YSbI6 (R3) / PBE+D3(BJ) / theoretical electronic band gap 2.55 eV
ordered Hg0.25Zn0.75S (Cm), (010) face, 5.8 Å slab / DFT-PBEsol / surface energy σ 0.41 J m-2
In5Al3AsPSb6 (Pm) / optB88-vdW / theoretical electronic band gap 0.00 eV
CuAl3 (R-3m), (010) face, 7.0 Å slab / DFT-PBEsol / work function φ 4.19 eV
2H-WTe2 (P63/mmc), free-standing 2D crystal, 3-layer / DFT-PBE / VBM depth below vacuum 4.61 eV
CoSi2 (R-3m), Pt substituting for Co, under -1% of biaxial strain in the (111) plane, 1 in 8 / LDA (VWN) / DOS within ~0.4 eV of E_F 0.314 states/eV per atom
o-HfO2 (Pca21), (100) face, 10.6 Å slab / HSE06@PBE / theoretical electronic band gap 5.92 eV [observed: bulk HfO2 (phase not stated): band gap = 5.68 eV]
Li5Al4 (C2/m), Pb substituting for Al (next to 3 Al and 11 Li), 1 in 32 / DFT-r2SCAN / substitutional energy -0.12 eV
TiGeSi (F222) / DFT-PBEsol / lattice parameter a 4.881 Å / unit cell dimension b 8.366 Å / c-axis length 8.627 Å / volumetric mass density 5.604 g/cm³ / ⟨d_NN⟩ 2.573 Å / min. internuclear distance 2.573 Å
wurtzite MgO (P63mc) / DFT-r2SCAN / theoretical electronic band gap 4.22 eV [observed: MgO (Fm-3m): band gap = 7.8 eV]
ordered GaTe0.5Se0.5 (P3m1), free-standing 2D crystal, 2-layer / HSE06@PBE / theoretical smallest direct gap 1.672 eV [observed: GaTe0.5Se0.5 (alloy, monoclinic, C2/m): band gap = 1.8 eV (nanostructure, photoluminescence)]
LaScYSbO6 (R3) / DFT (LDA) (remark: doubtful: it includes the strain energy of another functional's geometry) / excess enthalpy over a mechanical mixture of R3 LaScY2O6 and R3 LaScSb2O6 40.47 meV atom⁻¹
Sr6CaLa7 (Pm) / WC / cell volume per atom 40.3 A^3/atom
3C-Ag, cadmium substitutional, 1-in-27 replacement / DFT-PBE (remark: doubtful) / substitutional energy -0.34 eV
MgCdZn2O4 (R3m), N substituting for O (next to 4 Zn), under +0.75% of biaxial strain in the (0001) plane (on the ordered crystal's own axes), 6.25% N / PBE+D3 / theoretical maximum bandgap in the neighbourhood of the Fermi energy 0.387 eV / theoretical highest occupied to lowest unoccupied eigenvalue gap 0.000 eV
WSTe (R3m), free-standing 2D crystal, 1 ML / PBE+D3(BJ) / cleaving energy 0.67 J m-2